## As1 Nb1 Si1 [P4/nmm], at 2 GPa
DFT (PBE) results
volume: 16 Å³/atom
experimental value: As1 Nb1 Si1 (P4/nmm) at ambient pressure: volume 16.04 Å³/atom (diffraction)

## magnesium aluminate spinel, -3% uniaxial strain along [001]
DFT (PBEsol) results
volume: 9 Å³/atom
experimental value: unstrained MgAl2O4 (Fd-3m): volume 9.42 Å³/atom (diffraction)

## zincblende cadmium selenide [F-43m], -1.6% uniaxial strain along [001]
DFT (PBEsol) results
volume: 28 Å³/atom
experimental value: unstrained CdSe (P63mc): volume 28.05 Å³/atom (diffraction)

## cubic barium fluoride [Fm-3m]
PBE+D3(BJ) results
volume: 20 Å³/atom
experimental value: volume 19.86 Å³/atom (diffraction)

## ordered Ge0.5Si0.5O2 [I-4]
DFT (r2SCAN) results
volume: 15 Å³/atom

## CsCl-type LuCd [Pm-3m]
DFT-LDA results
volume: 22 Å³/atom

## MgCdTe2 [P-4m2]
DFT (PBEsol) results
volume: 34 Å³/atom

## rock-salt CsF [Fm-3m], -2% biaxial strain in the (001) plane
DFT (r2SCAN) results
volume: 26 Å³/atom
experimental value: unstrained CsF (Fm-3m): volume 27.11 Å³/atom (diffraction)

## SnB3 [R-3m]
DFT (r2SCAN) results
volume: 12 Å³/atom

## nickel monoboride [Pnma]
DFT-LDA results
volume: 8 Å³/atom
experimental value: NiB (Cmcm): volume 8.02 Å³/atom (diffraction)

## C2 Si1 Ti1 [P3m1]
DFT (r2SCAN) results
volume: 12 Å³/atom

## face-centered cubic platinum, -2.4% uniaxial strain along [110]
DFT-LDA results
volume: 15 Å³/atom
experimental value: unstrained Pt (Fm-3m): volume 15.08 Å³/atom (diffraction)

## Be1 Se1 Te1 Zn1 [R3m], -3% biaxial strain in the (0001) plane
DFT (PBEsol) results
volume: 21 Å³/atom

## Al1 B1 N2 [R3m], -1.6% biaxial strain in the (0001) plane
DFT (PBEsol) results
volume: 8 Å³/atom

## CaF2-type platinum dialuminide, +1.6% biaxial strain in the (110) plane
DFT (PBEsol) results
volume: 17 Å³/atom
experimental value: unstrained PtAl2 (Fm-3m): volume 17.20 Å³/atom (diffraction)

## Nb2InC MAX phase [P63/mmc]
DFT (PBEsol) results
volume: 15 Å³/atom

## ordered Mg2Si0.75Ge0.25 [Pm-3m]
DFT (r2SCAN) results
volume: 21 Å³/atom

## KF [Fm-3m], at 15 GPa
DFT (PBE) results
volume: 15 Å³/atom
experimental value: KF (Fm-3m) at ambient pressure: volume 19.11 Å³/atom (diffraction)

## β-sodium azide
DFT (r2SCAN) results
volume: 14 Å³/atom

## B6P [R-3m]
DFT (PBEsol) results
volume: 9 Å³/atom

## hcp Y [P63/mmc]
AM05 results
volume: 32 Å³/atom
experimental value: volume 33.79 Å³/atom (diffraction)

## beryllium [P63/mmc], -1.5% biaxial strain in the (10-10) plane
MACE-MPA-0 (machine-learned potential) results
volume: 8 Å³/atom
experimental value: unstrained Be (P63/mmc): volume 8.11 Å³/atom (diffraction)

## cubic cadmium telluride, -1.5% uniaxial strain along [001]
Stillinger-Weber (force field) results
volume: 34 Å³/atom
experimental value: unstrained CdTe (F-43m): volume 34.01 Å³/atom (diffraction)

## sphalerite (zinc sulfide), at 4.5 GPa
AM05 results
volume: 19 Å³/atom
experimental value: ZnS (F-43m) at ambient pressure: volume 20.51 Å³/atom (diffraction)